First-principles data

In3SbSe6 [C2/m] | r2SCAN+rVV10 | shear modulus 8 GPa | Young's modulus 22 GPa
Cr3Si-type V3As | DFT (r2SCAN) | phonon-limited resistivity at 300 K along the best direction in r2SCAN, with any correction for spin-orbit coupling 75.23 μΩ cm
HgNa3F6 [R3] | Meep, on r2SCAN | wire-grid extinction ratio at 248 nm 0.3 dB | wire-grid transmittance at 248 nm 93 %
(10-14)-oriented Pd3Se2 surface [R32] | DFT (r2SCAN) | work function 5.2 eV
(100)-oriented Ag2TeO3 surface [P21/c] | DFT (r2SCAN) | ionization energy 5.2 eV
Zr8C3N2 [C2/m] | r2SCAN, for the best-conducting or the mean polarisation (remark: above a zero of ε1 at 1.27 eV that is too damped to count) | energy of the lowest plasmon for the best-conducting or the mean polarisation 16.78 eV
B3 ZnO, temperature: 300 | Boltzmann equation in the hybrid HSE06 | mean lattice thermal conductivity at 300 K by the Boltzmann equation in HSE06 59.70 W/(m K) | lattice thermal conductivity in its worst direction at 300 K by the Boltzmann equation in HSE06 59.70 W/(m K) | ratio of the best direction's lattice thermal conductivity to the worst's at 300 K by the Boltzmann equation in HSE06 1.00 | mean width of the phonons, as a share of their frequency, at 300 K by the Boltzmann equation in HSE06 0.82 % | share of the lattice thermal conductivity that is tunnelling between modes at 300 K by the Boltzmann equation in HSE06 0.66 %; vs experiment: ZnO (wurtzite, P63mc): thermal conductivity 0.54 W/(cm K) (300 K)
InHf2C MAX phase [P63/mmc] | Ziman's formula (on r2SCAN's electron-phonon coupling, with PBEsol's spin-orbit correction) | rise of the phonon-limited resistivity with temperature at 300 K 0.385 % per K
wurtz-stannite SnCdAg2S4, temperature: 600, bands: hse06, doping: 19 | r2SCAN's bands fitted to HSE06's (with spin-orbit coupling) | band gap of the bands used, in HSE06 with spin-orbit coupling, negative for an overlap 1.41 eV
Si2Se [P21212], temperature: 300 | r2SCAN+rVV10 | lattice thermal conductivity in its best direction at 300 K by the Boltzmann equation in r2SCAN 21.71 W/(m K) | mean lattice thermal conductivity with one isotope of each element at 300 K by the Boltzmann equation in r2SCAN 12.79 W/(m K) | share of the heat-carrying phonons' scattering that is by four-phonon collisions at 300 K by the Boltzmann equation in r2SCAN 9.6 % | free path beyond which half of the heat is carried at 300 K by the Boltzmann equation in r2SCAN 26.6 nm | lattice thermal conductivity along a at 300 K by the Boltzmann equation in r2SCAN 12.36 W/(m K) | lattice thermal conductivity along b at 300 K by the Boltzmann equation in r2SCAN 21.71 W/(m K)
thortveitite (Sc2Si2O7), gap: HSE06, wavelength: 589, thickness: 500 | DFT (r2SCAN) | calculated Kane energy of the transition across the least direct gap 0.14 eV
LiCuCO3 [Ibca], (010) surface | DFT (r2SCAN) | surface energy 0.2 J/m²
ordered Hg0.2Zn0.8S [R3m] | r2SCAN+rVV10 | shear modulus 29 GPa | Young's modulus 76 GPa
cubic AlLaO3 [Pm-3m] | DFT (r2SCAN) | electronic permittivity by r2SCAN 4.45; vs experiment: AlLaO3 (perovskite, R-3c): electronic permittivity 4.51 (single crystal, FTIR reflectivity with factorized TO-LO fit)
In2BeCd4Te8 [I-4m2], temperature: 300, mass of: Cd, mass: 200.6 | Boltzmann equation in r2SCAN+rVV10, with Cd's mass set to 200.6 | mean lattice thermal conductivity at 300 K by the Boltzmann equation in r2SCAN, with one element's mass changed 2.25 W/(m K) | lattice thermal conductivity in its best direction at 300 K by the Boltzmann equation in r2SCAN, with one element's mass changed 2.32 W/(m K) | lattice thermal conductivity in its worst direction at 300 K by the Boltzmann equation in r2SCAN, with one element's mass changed 2.21 W/(m K) | ratio of the best direction's lattice thermal conductivity to the worst's at 300 K by the Boltzmann equation in r2SCAN, with one element's mass changed 1.05 | mean lattice thermal conductivity with one isotope of each element at 300 K by the Boltzmann equation in r2SCAN, with one element's mass changed 2.28 W/(m K) | mean width of the phonons, as a share of their frequency, at 300 K by the Boltzmann equation in r2SCAN, with one element's mass changed 1.76 %
Ag2PbGeS4 [Ama2] | DFT (r2SCAN) | density 5.68 g/cm³ | energy above competing phases -1 meV/atom | cohesive energy 3.44 eV/atom
BaSr3O4 [Pm-3m] | DD-r2SCANH with spin-orbit coupling | calculated band gap 5.0 eV
Sc2TiO5 [Cmcm], temperature: 300 | Boltzmann equation in r2SCAN | mean lattice thermal conductivity at 300 K by the Boltzmann equation in r2SCAN 8.97 W/(m K) | lattice thermal conductivity in r2SCAN at 300 K in the worst direction 8.12 W/(m K) | ratio of the lattice thermal conductivity in r2SCAN at 300 K in the best direction to that in the worst 1.17 | mean width of the phonons, as a share of their frequency, in r2SCAN at 300 K 2.5 % | share of the lattice thermal conductivity that is tunnelling between modes at 300 K by the Boltzmann equation in r2SCAN 7.61 %
(11-21)-oriented Zn3Ag2Ba surface [P6/mmm] | DFT (r2SCAN) | surface energy 0.7 J/m²
BiSc4S2 [R-3m] | DFT (r2SCAN) | shear modulus 35 GPa | Young's modulus 92 GPa
Bi3La4Te [I4/mmm] | DFT-PBEsol | shear modulus 29 GPa | Young's modulus 75 GPa
(001)-oriented Sn2OF5 surface [C2/m] | r2SCAN+rVV10 | ionization energy 6.9 eV
InZn3CuS5 [C2221] | hybrid DFT (HSE06) | calculated least direct gap 2.19 eV
Ga2MgSiN4 [Pmn21] | DFT (r2SCAN) | Debye mean of the sound speeds 5.44 km/s | highest sound speed in any direction 8.94 km/s | lowest sound speed in any direction 4.51 km/s | acoustic impedance of a polycrystal 40.1 MRayl | least lattice thermal conductivity at 300 K by Cahill's model 1.49 W/(m K)
BiKO2 [C2/c] | HSE06 with independent particles, at long wavelengths | long-wave birefringence by independent particles on HSE06's bands 0.150 | long-wave refractive index by independent particles on HSE06's bands 1.97
NdIrGe [Pnma] | DFT (r2SCAN) | bulk modulus 130 GPa
In2MgN2 [R-3m] | hybrid DFT (HSE06) | calculated band gap 1.1 eV
Tl2PbZrSe4 [C2/c], (110) surface | DFT (r2SCAN) | surface energy 0.3 J/m²
(40-41)-oriented S surface [R-3] | r2SCAN+rVV10 | surface energy 0.2 J/m²
TaZrO4 [C2/m] | hybrid DFT (HSE06) | volume 12 Å³ per atom
WMoB [Fmmm], (100) surface | DFT-PBEsol | work function 5.1 eV
TaSc5C4 [C2/m] | DFT (r2SCAN) | formation energy -0.7 eV per atom